1. Zn4SeS3 [No. 160]: Slack's formula on r2SCAN's elastic constants phonon thermal conductivity at room temperature (Slack model) 4.48 W/m·K
2. Heusler FeCo2Si: phonons alone in PBEsol, with the spins held in order, at 300 K electronic mean free path ℓ (300 K, phonon scattering only) 17.1 nm, phonon-limited electrical resistivity at room temperature 7.02 μΩ cm
3. GaFe [No. 123]: r2SCAN meta-GGA maximum magnetic moment on an individual atom 2.61 Bohr magnetons, μ_0M_s 0.00 T, absolute value of the spin polarization at EF 0.00 %, energetic preference for ferromagnetism over the lowest-lying alternative ordering -134 meV per magnetic atom
4. chromous orthosilicate [No. 70]: r2SCAN meta-GGA theoretical density 4.27 g/cm³, energy relative to the most stable decomposition products 113 meV/atom, E_coh per atom 5.63 eV per atom
5. PbSb2O6 [P-31m], wavelength: 589: HSE06 with independent particles HSE06 absorption coefficient at 589 nm 0 per μm, electronic dielectric constant ε∞ (HSE06, IPA) 3.78, HSE06 Abbe number 27.3
6. Fe5Mn5Si6 [No. 38]: r2SCAN+DMFT at 600 K with a fixed double counting, paramagnetic, from the conductivity under 0.5 eV DMFT plasma frequency from the optical conductivity below 0.5 eV 3.41 eV
7. Cr4GaTe8 [No. 216]: r2SCAN meta-GGA mean atomic volume 28 Å³/atom
8. strontium tellurite [No. 148], temperature: 300, mass of: Sr, mass: 40.1: Boltzmann equation in r2SCAN, with Sr's mass set to 40.1 r2SCAN Boltzmann-transport lattice thermal conductivity κ_lat at room temperature, averaged over x, y and z, with the mass of one element artificially changed 1.04 W/m·K, lattice thermal conductivity along the most conductive direction at room temperature (BTE, r2SCAN, atomic mass of one element changed) 1.09 W/m·K, lattice thermal conductivity along the least conductive direction at room temperature (BTE, r2SCAN, one element's atomic mass modified) 1.01 W/m·K, κL,max/κL,min at room temperature (r²SCAN, BTE, mass of one element modified) 1.09, orientationally averaged lattice thermal conductivity κl at room temperature with monoisotopic elements and mass substitution on one species (Peierls–Boltzmann equation, r2SCAN) 1.04 W/m·K, mean fractional linewidth ⟨Γ/ω⟩ at room temperature from the phonon BTE (r2SCAN, one element assigned a different mass) 5.34 %
9. HgCu4Nd [No. 216]: r2SCAN meta-GGA modulus of rigidity (G) 42 GPa, Young's modulus (Y) 112 GPa
10. gamma-MoBi2O6: G0W0 from r2SCAN calculated minimum direct gap minus fundamental gap from G0W0, excluding exciton binding 0.05 eV
11. hexagonal yttrium(III) phosphate: r2SCAN meta-GGA mean atomic volume 14 Å³/atom; vs measured: YPO4 (I41/amd): volume = 11.90 Å³/atom (diffraction)
12. AlV2N [No. 194], (10-11) surface plane: r2SCAN meta-GGA specific surface energy 2.1 J m⁻²
13. RuDyB2 [No. 62]: r2SCAN meta-GGA (remark: 4f moments left out) net magnetic moment μ 0.0 μB per atom
14. Sc3As2 [No. 62], (201) surface plane: r2SCAN meta-GGA specific surface energy 1.2 J m⁻²
15. RhCr3N [No. 221]: r2SCAN, from the optical spectrum free-carrier plasma energy 3.30 eV
16. Ba2CaWO6 [I4/m]: HSE06 hybrid DFT calculated energy gap 4.3 eV; vs measured: band gap = 3.6 eV (powder, diffuse reflectance)